crystal	space group	case	expt.	theory	remark	result
8H-SiC	P6_3mc	temperature: 300, carriers: holes, doping: 19	-	r2SCAN's bands with HSE06's correction to the gap (without spin-orbit coupling)	-	calculated band gap of the band structure used 2.65 eV
tetragonal Zn2GeTe4	I-42m	-	-	DFT-HSE06	-	E_f -0.4 eV atom⁻¹
tetragonal Ta4Nb5	I4/mmm	-	-	DFT-r2SCAN	-	E_surf for the lowest-energy termination of the most easily formed face 2.17 J/m²; work function Φ for the most stable facet and termination 4.58 eV
triclinic YPS4	P-1	-	-	G₀W₀@r2SCAN	-	calculated E_g^QP (G₀W₀) 3.60 eV
orthorhombic Hf2ZrAs(131) surface	Cmcm	-	-	DFT-r2SCAN	-	WF 3.6 eV
rhombohedral La2Te	R-3m	-	-	r2SCAN+rVV10	-	magnetization M 0.0 μB per atom
monoclinic HfZrO(011) surface	P2_1/c	-	-	the study of adsorption in HSE06+D4 (starting from r2SCAN's structures)	-	adsorption energy ΔE_H calculated with HSE06+D4 -0.92 eV
orthorhombic CaTiO3	Pnma	-	smallest direct gap = 3.5 eV (orthorhombic perovskite, Gamma-Gamma, approximate)	DFT-HSE06	-	calculated lowest direct bandgap 3.94 eV
monoclinic Mg8Cd7GeSe8S8	Cm	pH: 7	-	a Pourbaix diagram (r2SCAN, with tabulated energies of ions and oxides)	-	Pourbaix decomposition energy at pH 7 and 1.23 V 3.75 eV atom⁻¹; atomic fraction lost to dissolution or gas evolution at pH 7 and 1.23 V (excluding O and H) 100 %; volume ratio of oxygen-containing solid products to the parent phase at pH 7 and 1.23 V 0.0
Na2AuSb	Cmcm	-	-	r2SCANh	-	magnetization M 0.0 μB per atom
triclinic Fe4Al3Si	P-1	-	-	DFT-r2SCAN	-	mass density 5.23 g/cm3; energy above the convex hull of competing phases 154 meV per atom; E_coh per atom 4.37 eV atom⁻¹; DOS(E_F) 0.39 per eV per atom
ZrNiGe2	P4/nmm	(001) surface, no spin	-	DFT-PBEsol	-	WF 4.4 eV
tetragonal CdZn4O5	I-4m2	-	-	DFT-HSE06	-	calculated bandgap energy 1.9 eV
Fe10OF19	Amm2	(010) surface	-	r2SCAN+U+rVV10	-	WF 5.1 eV
orthorhombic PrTiN2(001) surface	Pmmn	-	-	DFT-r2SCAN	-	molecular NH3 adsorption energy (DFT, r2SCAN) -0.79 eV
monoclinic HgAu2GeSeS3(11-2) surface	Cm	-	-	DFT-r2SCAN	-	surface formation energy 0.2 J/m²
VOBr	Pmmn	-	density = 4.53 g/cm³ (X-ray density)	r2SCAN+U+rVV10	-	mass density 4.51 g/cm3; energy above the convex hull of competing phases -4 meV per atom
Th2AsON	P3m1	-	-	DFT-HSE06	-	E_f -2.4 eV atom⁻¹
alpha-CaGe2	-	-	-	DFT-r2SCAN	-	E_f -0.6 eV atom⁻¹
tetragonal Ag2CuSbSe4	I-42m	-	-	r2SCAN+rVV10	-	bulk modulus B 57 GPa
Tb2Au2In	P4/mbm	-	-	r2SCAN+rVV10	-	elongation of the equilibrium morphology 1; Wulff shape flatness 1.07; Wulff area fraction of the main facet family 38 %; weighted surface energy γ̄ (Wulff shape) 1.33 J/m²; formation energy of a 5 nm nanoparticle -0.690 eV atom⁻¹; ECS sphericity 0.95
cubic Ca4Ta6O19	I23	-	-	DFT-HSE06	-	calculated bandgap energy 4.3 eV
tetragonal CaPt5As	P4/mmm	-	-	DFT-r2SCAN	-	mass density 15.41 g/cm3; energy above the convex hull of competing phases 76 meV per atom; E_coh per atom 5.31 eV atom⁻¹; DOS(E_F) 0.32 per eV per atom
cubic Zr4BN3	Pm-3m	-	-	DFT-r2SCAN	-	E_surf for the lowest-energy termination of the most easily formed face 1.54 J/m²; work function Φ for the most stable facet and termination 2.26 eV
orthorhombic BiSc15Mo8O48	Fmm2	-	-	HSEsol	-	calculated bandgap energy 2.5 eV
hexagonal YCoNi4	P-6m2	-	-	DFT-r2SCAN	-	mass density 7.93 g/cm3; energy above the convex hull of competing phases 63 meV per atom; E_coh per atom 4.78 eV atom⁻¹; DOS(E_F) 1.01 per eV per atom
monoclinic Cu2HgGeSe2S2	C2	Zn_{i} defect	-	the study of a defect (r2SCAN, against HSE06's band edges)	-	E_form (mid-gap Fermi level, growth conditions favoring the defect) 1.80 eV; interstitial formation energy at mid-gap (elemental reference) 0.57 eV
monoclinic SrSc4Si5O17(010) surface	P2_1/m	-	-	DFT-r2SCAN	-	surface formation energy 1.3 J/m²
tetragonal CeRuAsN	P4/nmm	-	-	r2SCAN+rVV10	-	mean atomic volume 17 Å³ per atom
trigonal HoAgTeS	P3m1	-	-	r2SCAN+rVV10	4f moments left out	magnetization M 0.0 μB per atom
monoclinic NaSc(SO4)2	C2/m	-	-	G₀W₀@r2SCAN	-	calculated E_g^QP (G₀W₀) 8.16 eV
triclinic Ga24RuB7N32	P1	-	-	DFT-r2SCAN	-	calculated bandgap energy 1.2 eV